Simulation summary

At the RPBE level, a neutral B interstitial in NiH (Fm-3m) (32-atom cell, H-rich) shows a ΔE_f of 0.9 eV.
According to PBEsol, the point defect Ta_Ca in calcium magnesium silicide CaMgSi (Pnma, orthorhombic) (1 in 8) has a unit-cell parameter a of 7.128 Å, a lattice constant b of 4.301 Å, a c lattice constant of 8.357 Å, an average of the 11 shortest interatomic distances from the doping site of 3.094 Å and a change in cell volume per atom of -4.343 %.
According to PBEsol, a (110)-oriented surface of iron cobalt boride FeCoB (Fmmm, orthorhombic) (5.3 Å film) has a total magnetic moment per atom of 1.1 Bohr magnetons per atom.
At the EAM (force field) level, a (10-10)-oriented surface of NiAl intermetallic (R-3m, rhombohedral) (5.5 Å film) shows an E_surf of 1.8 J m-2.
At the HSE06 level, a (11-20)-oriented surface of aluminum nitride AlN (9.3 Å film) shows a theoretical energy gap of 4.2 eV. As measured, bulk AlN (P63mc) has a band gap of 6.23 eV (300 K).
At the r2SCAN level, the point defect B_C (site 1 of 3) in zirconium tantalum carbide ZrTa5C6 (P-3m1, trigonal) (1 in 24) shows a N(E) within ~0.4 eV of E_F of 0.275 states/eV per atom.
At the PBEsol level, a (001)-oriented surface of clinopyroxene GeMgO3 (5.1 Å film) shows a slab thickness d between the centres of the outermost atoms of 4.359 Å.
At the vdW-DF-C09 level, a sheet of WMoS2Te2 (Cm) (2 layers) (remark: doubtful) shows a work function φ of 5.8 eV.
According to PET-OMat-S (machine-learned potential), the neutral point defect V_In (site 1 of 3) in indium aluminum nitride In3AlN4 (R3m, rhombohedral) (32-atom cell, from the pure elements) has a ΔE_f of 5.9 eV.
According to optB88-vdW, a (110)-oriented surface of Be2MnCo intermetallic (Fm-3m, cubic) (3.7 Å film) (remark: doubtful: it includes the strain energy of another functional's geometry) has an E_surf of 2.5 J m-2.
At the r2SCAN level, a (11-20)-oriented surface of strontium zinc antimonide SrZn2Sb2 (P-3m1, trigonal) (4.5 Å film) (remark: doubtful: it includes the strain energy of another functional's geometry) shows an E_surf of 0.5 J m-2.
According to PBE, the point defect As_Te in Te (P3121, trigonal) (1 in 27) has an average of the 2 shortest interatomic distances from the doping site of 2.743 Å.
According to PBEsol, a (110) film of barium telluride BaTe (about 10 Å thick, with Sr for the outermost Ba) has an ionization energy of 4.4 eV.
At the optB88-vdW level, a (010)-oriented surface of titanium chromium nitride Ti3CrN4 (C2/m, monoclinic) (5.9 Å film) shows a N(E) within ~0.2 eV of E_F of 0.480 states/eV per atom, a spin polarisation of the electronic states near the Fermi level of -10.02 % and a maximum site-projected spin moment of 2.476 μB.
According to MACE-MPA-0 (machine-learned potential), antifluorite Na2O has a volume per atom of 15 Å3/atom. In experiments on it, the volume is 14.25 Å³/atom (diffraction).
At the PBEsol level, the neutral point defect V_Ge (site 3 of 7) in tin germanide SnGe7 (P3m1, trigonal) (32-atom cell, Sn-rich) shows a ΔE_f of 2.3 eV.